Calculated properties

With r2SCAN+rVV10, we obtain for CuCl2 (P21/c) a GH of 12.88 GPa, a Young's modulus (Voigt–Reuss–Hill average) of 32.88 GPa, a largest on-site spin moment of 0.574 μB and a polycrystalline Poisson's ratio ν (Hill average) of 0.277. As measured, CuCl2 (C2/m) has an ordered moment of 0.5 μB (for Cu, at 2 K, by neutron diffraction, on a powder). Calculations on Nb8Cd (I4/mmm) with PBEsol yield a C33 of 254.9 GPa, a C44 of 51.07 GPa, a polycrystalline Poisson's ratio ν (Hill average) of 0.391, a polycrystalline P-wave velocity of 5.040 km s⁻¹, an aggregate shear-wave velocity VS of 2.132 km s⁻¹ and a Debye temperature from elastic constants of 275.0 K.